* ZrBaN$_{2}$ in P4/nmm, #129, pressurized to 16 GPa: r2SCAN meta-GGA a 4.043 Å, c-axis length 7.942 Å, density 6.563 g/cc, average nearest-neighbour interatomic distance 2.147 Å, shortest N nearest-neighbour distance 1.951 Å, maximum first-shell N–neighbour separation r$_{max}$ 2.146 Å [lab value: ZrBaN2 (P4/nmm) at ambient pressure: a = 4.161, c = 8.392 Å (powder, diffraction)]
* MAX-phase GaMo$_{2}$C: HSE03 (remark: doubtful: it includes the strain energy of another functional's geometry) total-energy difference E − E_R3m -0.24 meV per atom
* ordered Ge$_{0.25}$Si$_{0.75}$ in Cmcm, #63: r2SCAN meta-GGA average volume per atom 20.7 Å3/atom
* Sc2SbTe in P-6m2: r2SCAN meta-GGA average volume per atom 25.9 Å3/atom
* ZrHfAsN in R3m, #160: HSE06 hybrid DFT computed band gap E$_{g}$ 0.00 eV
* CuBaAs$_{2}$ in Cmcm, #63: r2SCAN meta-GGA lowest optical phonon frequency at Γ (imaginary shown as negative) 72.10 cm⁻¹
* ruthenium monoaluminide in Cmme, #67: PET-OMAD-S (machine-learned potential) average volume per atom 13.6 Å3/atom [lab value: RuAl (Pm-3m): volume = 13.39 Å³/atom (diffraction)]
* CaMg5P4 in P-3m1, +2.4% biaxial strain in the (0001) plane: DFT (PBEsol) strain energy per atom 10.01 meV per atom, average in-plane stress (tensile positive) 3.178 GPa
* La2CoRh2Ni in C2/m: HSE06 hybrid DFT near-Fermi-level density of states (DOS, window half-width ≈ 0.4 eV) 0.543 states/eV per atom, largest normal-mode wavenumber at the simulation cell's Brillouin-zone center 248.4 cm⁻¹
* germanium carbide in R3m, #160: DSH computed min. direct gap 4.476 eV
* TiW$_{2}$SiC$_{4}$ in P3m1, #156, +1% equibiaxial strain in (0001): r2SCAN meta-GGA near-Fermi-level density of states (DOS, window half-width ≈ 0.2 eV) 0.470 states/eV per atom, strain energy per atom 2.498 meV per atom, average in-plane stress (tensile positive) 3.187 GPa
* YScGe2 in Amm2: r2SCAN meta-GGA average volume per atom 21.0 Å3/atom
* AuAg$_{5}$Mg$_{3}$Ca$_{3}$ in Cm, #8: r2SCAN meta-GGA average bond length from Au to its 10 closest atoms 2.994 Å, average bond length from Ag to its 10 closest atoms 3.029 Å
* V$_{2}$Hf$_{2}$C$_{3}$ in I4/mmm, #139: SevenNet-0 (machine-learned potential) average volume per atom 12.2 Å3/atom
* ScHf5 in P-62m: DFT (PBEsol) (remark: without LO-TO splitting) top zone-centre optical mode 211 cm⁻¹
* HgZn4Se2Te3 in R3m: HISS computed band gap E$_{g}$ 0.97 eV
* Ni$_{2}$RuW in P4/mmm, #123: r2SCAN meta-GGA 300 K lattice-scattering resistivity in the basal plane 20.75 uOhm cm, phonon-induced electrical resistivity in the c direction at 300 K 18.66 uOhm cm, electron-phonon coupling constant λ 0.335, electron mean free path (EMFP) at 300 K 7.588 nm
* Ag$_{2}$La$_{2}$O$_{5}$ in C2/m, #12, pressurized to 4 GPa: HSE06 hybrid DFT average volume per atom 14.6 Å3/atom
* dimagnesium germanide in P-62m, #189: revTPSS near-Fermi-level density of states (DOS, window half-width ≈ 0.2 eV) 0.224 states/eV per atom
* barium fluorotitanate in R-3m, #166, under uniaxial strain of +1.2% in the [11-20] direction: DFT (PBEsol) (remark: without LO-TO splitting) top zone-centre optical mode 604 cm⁻¹
* C$_{2}$MgN$_{2}$S$_{2}$ in P2$_{1}$/c, #14: HSE06+D3(BJ) average electron effective mass 1.14 m_0
* β-oxalic acid (C$_{2}$H$_{2}$O$_{4}$), pressurized to 2 GPa: rVV10 lowest optical phonon frequency at Γ (imaginary shown as negative) 83.98 cm⁻¹
* CuNiLaSi$_{2}$ in I-4m2, #119: r2SCAN+rVV10 average volume per atom 16.5 Å3/atom
* AgGaCl4 in I-4: HSE06 hybrid DFT average volume per atom 32.2 Å3/atom
* Mo$_{2}$ZrC$_{2}$ in Immm, #71: HSE06 hybrid DFT average volume per atom 13.2 Å3/atom
* GaCo$_{4}$Y in F-43m, #216: DFT (PBEsol) computed band gap E$_{g}$ 0.00 eV
* Sr$_{2}$GeAl$_{7}$ in P-4m2, #115: DFT (PBEsol) resistivity ρ at 300 K 26.7 uOhm cm
* Cd3Hg2Zn2Te7 in R3m: DFT (PBEsol) lowest optical phonon frequency at Γ (imaginary shown as negative) 14.98 cm⁻¹, directionally averaged lattice thermal conductivity κ$_{L}$ at 300 K 1.734 W m⁻¹ K⁻¹, in-plane (⊥ c) lattice thermal conductivity at 300 K 1.861 W m⁻¹ K⁻¹, c-axis lattice thermal conductivity at 300 K 1.480 W m⁻¹ K⁻¹, κ$_{l}$,avg (300 K, no isotope scattering) 1.751 W m⁻¹ K⁻¹
* RuNiPd$_{8}$V$_{2}$ in C2/m, #12, under uniaxial strain of +0.8% in the [010] direction: DFT (PBEsol) near-Fermi-level density of states (DOS, window half-width ≈ 0.4 eV) 1.083 states/eV per atom, strain energy per atom 0.574 meV per atom, uniaxial tensile stress (negative in compression) 1.663 GPa
* fluorite-type cobalt disilicide, strained +2.25% in shear between [110] and [001]: r2SCAN meta-GGA average nearest-neighbour interatomic distance 2.291 Å, shortest Si nearest-neighbour distance 2.291 Å, maximum first-shell Si–neighbour separation r$_{max}$ 2.311 Å
* ZrSi$_{3}$C$_{4}$ in P-4m2, #115: DFT (PBEsol) average volume per atom 11.7 Å3/atom
* Hg$_{4}$CdSSe$_{4}$ in I-4m2, #119: HISS computed min. direct gap 0.584 eV